According to PBEsol, trigonal Ga2NP in P3m1, No. 156 (ε_biax = -1.5% in the (0001) plane, all other strains zero) has a computed energy band gap of 0.0 eV. According to PBE, cubic perovskite BaZrO3 (-0.5% strain applied along the [111] axis) has a cell volume per atom of 15 Å3/atom. When unstrained BaZrO3 (Pm-3m) is measured, the volume is 14.73 Å³/atom (diffraction). According to r²SCAN+rVV10, tetragonal NiS in P4/nmm, No. 129 has an electronic density of states near the Fermi level (within about 0.2 eV) of 0.988 states/eV per atom and a Fermi-surface average of vF of 3.573 10⁵ m/s. According to PBE, rhombohedral PtGeSeTe in R3m, No. 160 has a formation energy of -0.1 eV per atom. According to r²SCAN, monoclinic InGa3AlPAs4 in Cm, No. 8 has a unit-cell parameter a of 21.01 Å, a cell parameter along the b axis of 4.034 Å, a c-axis length of 5.714 Å, a calculated density of 4.856 g/cm3, an average nearest-neighbor distance of 2.442 Å and a lattice angle β of the conventional cell of 105.7 deg. According to PET-OMAD-S+D3(BJ) (machine-learned potential), trigonal Cd4Hg2SeS5 in P3m1, No. 156 (ε_biax = +4.5% in the (11-20) plane) has a cell volume per atom of 26 Å3/atom. At the PW91 level, cubic Cs2GeI6 in Fm-3m, No. 225 (-3.6% strain applied along the [110] axis) shows a cell volume per atom of 44 Å3/atom. According to LDA, monoclinic Sn2C3Si3 in Cm, No. 8 (+2.25% strain applied along the [001] axis) has a cell volume per atom of 15 Å3/atom. According to PBEsol, Heusler LiAg2Sn in Fm-3m has a calculated density of 8.077 g/cm3, an average nearest-neighbor distance of 2.835 Å, a unit-cell parameter a of 6.548 Å and an average Ag-site bond length (8 nearest neighbors) of 2.835 Å. Measurements on LiAg2Sn (Fm-3m) find a = 6.592 Å (293 K, diffraction). According to rev-vdW-DF2, MnBi2P2I2 in R-3m (-1% biaxial strain in the (0001) plane) (remark: doubtful) has an electronic density of states near the Fermi level (within about 0.2 eV) of 0.172 states/eV per atom and a spin polarisation near the Fermi level of -11.06 %. At the WC level, trigonal Ga3AlN4 in P3m1, No. 156 shows a computed energy band gap of 2.4 eV. In the lab, Ga3AlN4 (alloy, P63mc) shows a band gap of 3.95 eV (film, 106 nm, 300 K, spectroscopic ellipsometry). At the MACE-MPA-0 (machine-learned potential) level, orthorhombic MgCuO2 in Pmn21, No. 31 shows a B0 of 120 GPa. According to HSE06, trigonal Cu2GaAlO4 in P-3m1, No. 164 (ε_biax = +1.2% in the (0001) plane) has a computed energy band gap of 2.9 eV. Experimentally, unstrained CuAl0.5Ga0.5O2 (alloy, R-3m) has a band gap of 2.84 eV (optical absorption). At the PBE level, tetragonal Mg5Zn2O7 in I4/mmm, No. 139 (-2.4% strain applied along the [001] axis) shows a CBM effective mass of 0.31 m_e. At the PET-OMat-S (machine-learned potential) level, rhombohedral InGa4AsSb4 in R3m, No. 160 shows a cell volume per atom of 30 Å3/atom. At the PBEsol level, tetragonal Mg2SSe in P-4m2, No. 115 (+0.8% strain applied along the [001] axis) (remark: without LO-TO splitting) shows a highest optical phonon frequency at Γ of 328 cm^-1.